Calculated properties

With r²SCAN, we obtain for calcite calcium carbonate ((10-10) plane strained biaxially by +0.75%) (remark: without LO-TO splitting) a highest optical phonon frequency at Γ of 1441 cm-1. Measurements on CaCO3 (calcite, R-3c) find a highest zone-centre phonon of 1440 cm⁻¹ (powder, film, micro-Raman).
With GGA-PBEsol, we obtain for tetragonal lanthanum palladium arsenide (LaPdAs) in #109 (remark: without LO-TO splitting) a highest optical phonon frequency at Γ of 241 cm-1.
Calculations on rhombohedral sodium beryllium arsenide (Na4BeAs2) in #166 with r²SCAN (remark: without LO-TO splitting) yield a highest optical phonon frequency at Γ of 816 cm-1.
Calculations on orthorhombic Sc5SbBi4 in #71 with r²SCAN (remark: without LO-TO splitting) yield a highest optical phonon frequency at Γ of 210 cm-1.
Calculations on rhombohedral TaS2H in #160 with rev-vdW-DF2 (remark: without LO-TO splitting) yield a highest optical phonon frequency at Γ of 1473 cm-1.
Calculations on orthorhombic vanadium ruthenium oxide (VRuO4) in #65 with r²SCAN (remark: doubtful: the cells may be in different spin or electronic states, so their differences needn't come from the stated change; without LO-TO splitting) yield a highest optical phonon frequency at Γ of 732 cm-1.
Calculations on trigonal intermetallic LaYZn2In2 in #164 with GGA-PBEsol (remark: without LO-TO splitting) yield a highest optical phonon frequency at Γ of 191 cm-1.
Calculations on tetragonal intermetallic FePt2Ni in #123 with HSE (remark: without LO-TO splitting) yield a highest optical phonon frequency at Γ of 246 cm-1.